Computed values

- baddeleyite (ZrO2), Sn(Zr) center, site fraction 1/8: HSE substitution energy 6.31 eV
- Ga1 Hf5 Sb3 (P6_3/mcm, #193), Sn(Sb) center, site fraction 1/12: HSE density of states N(E) averaged over approximately E_F ± 0.4 eV 0.319 states/eV per atom
- Ir1 Nb1 (Pmma, #51), Ti(Ir) center (site 1 of 2), site fraction 1/12: r²SCAN+D3(BJ)-ATM+SOC (remark: doubtful: the average over energy may be far from the value at the Fermi level itself, and can even change the other way) density of states N(E) averaged over approximately E_F ± 0.4 eV 0.831 states/eV per atom
- S2 Se1 Y3 (P-3m1, #164), La(Y) center (next to 6 S), site fraction 1/12: GGA-PBEsol density of states N(E) averaged over approximately E_F ± 0.4 eV 0.474 states/eV per atom
- Ag1 Al5 Co1 Ru3 (Cm, #8), Ir(Ru) center (next to 1 Ag, 7 Al, 2 Co and 4 Ru), site fraction 1/9: GGA-PBEsol substitution energy -0.30 eV
- Hf2 In1 Zn3 (Fmmm, #69), neutral V(Hf) center (next to 2 Hf, 2 In and 10 Zn), 36 atoms per supercell: N12 density of states N(E) averaged over approximately E_F ± 0.4 eV 0.531 states/eV per atom
- S1 Te1 W1, nanosheet: HSE electron affinity χ 3.57 eV
- Cs2 K2 O4 Os1 (C2/m, #12): HISS highest spin moment of any atom 1.046 Bohr magnetons
- In2B5N7 (Cm), Si substituting for B (site 4 of 5), 1 in 15: HSE calculated largest E_g near the Fermi energy 0.396 eV, calculated energy gap between occupied and unoccupied states 0.396 eV, highest spin moment of any atom 0.295 Bohr magnetons
- LaNi4Zn2 (I4/mmm), neutral La-on-Zn antisite, 28-atom cell, from the pure elements: HSE (remark: doubtful: it includes the strain energy of another functional's geometry) formation enthalpy 1.59 eV
- Al1 Cu2, (001) slab, thickness: approx. 11 Å: HISS density of states N(E) averaged over approximately E_F ± 0.2 eV 0.206 states/eV per atom
- MgSc3In2 (P4/mmm): MACE-MPA-0 (machine-learned potential) cell volume per atom 22.8 Å³ per atom
- ordered WS0.5Se0.5Te (P3m1, #156), neutral V(W) center (next to 3 S and 3 Te), 24 atoms per supercell: HSE calculated energy gap between occupied and unoccupied states 0.035 eV
- Cu3 Sn1 (P6_3/mmc, #194): MS-PBEl density of states N(E) averaged over approximately E_F ± 0.4 eV 0.255 states/eV per atom
- tetragonal YC2: WC density of states N(E) averaged over approximately E_F ± 0.4 eV 0.256 states/eV per atom
- Cu1 Se1 Tl1 (P4/nmm, #129), nanosheet, 2-layer stack: HSE calculated band gap 0.79 eV [measured: Cu1 Se1 Tl1 (P4/nmm): band gap 0.56 eV (polycrystal, doped, Arrhenius fit of Hall carrier density)]